Cd2ZnSeTe2 in P3m1
functional: PET-OMAD-S (machine-learned potential)
volume: 30 Å³ per atom

Ba1 H2 in #225
functional: PET-OMAD-S (machine-learned potential)
volume: 20 Å³ per atom
lab value: Ba1 H2 (Pnma): volume = 18.54 Å³/atom (diffraction)

Bi1 O6 Pb2 Ta1 in #123
functional: GGA-PBE
volume: 16 Å³ per atom

stannite Cu2HgGeS4 in I-42m, +2.25% uniaxial strain along [110]
functional: r²SCAN
volume: 20 Å³ per atom
lab value: unstrained Cu2HgGeS4 (I-42m): volume = 19.84 Å³/atom (diffraction)